r2SCAN, with HSE06's ε∞ gives inverse spinel magnesium ferrite (Imma) a total (electronic + ionic) dielectric constant of 16.2. In the lab, MgFe2O4 (Fd-3m) shows a static permittivity of 8.5 (298 K).

vdW-DF3-opt2 predicts that cubic yttria has a V/N of 14.9 Å³/atom. When Y2O3 (Ia-3) is measured, the volume is 15.07 Å³/atom (298 K, diffraction).

HSEsol gives langasite-type CTGS a formation energy from the elements of -2.84 eV atom⁻¹.

revPBE predicts that Co3YB2 (P6/mmm) has a V/N of 11.1 Å³/atom. In the lab, it shows a volume of 11.01 Å³/atom (diffraction).

evGW0 predicts that InSb2S4Cl (C2/m) (using the r2SCAN-rVV10 relaxed structure) has a calculated bandgap of 2.46 eV. Experiment gives it a band gap of 1.8 eV (UV-vis diffuse reflectance).

rVV10 gives CaWO4 (I41/a) a cell length a of 5.278 Å and a c-axis lattice parameter of 11.414 Å. As measured, it has a = 5.242, c = 11.372 Å (scheelite, 298 K, X-ray diffraction).

vdW-DF-cx predicts that cubic Laves phase Pt2Ho has a formation energy from the elements of -1.13 eV atom⁻¹.

PET-OMat (a learned potential that was trained on PBE), at its own relaxed structure and not DFT's predicts that C15 LuFe2 (Fd-3m) has a V/N of 15.1 Å³/atom.

HSE06+D3 gives ZnCa2Si2O7 (P-42_1m) a total (electronic + ionic) dielectric constant of 10.4. Experimentally, ZnCa2Si2O7 (P-421m) has a static permittivity of 11 (polycrystal, microwave measurement).

r2SCAN+rVV10 predicts that L21 AlHfNi2 has a V/N of 13.7 Å³/atom.

r2SCAN+rVV10 predicts that Heusler SnVNi2 (Fm-3m) has a V/N of 13.5 Å³/atom. When it is measured, the volume is 13.74 Å³/atom (diffraction).

MS2 gives LuNi2B2C (I4/mmm) an elastic tensor component C33 of 362 GPa, an elastic tensor component C44 of 64.4 GPa and an elastic tensor component C66 of 158 GPa. When LuNi2B2C (I4/mmm) is measured, the C33 is 306.8 GPa (77 K, ultrasonic phase method), the C44 is 59.7 GPa (77 K, ultrasonic phase method) and the C66 is 157.1 GPa (77 K, ultrasonic phase method).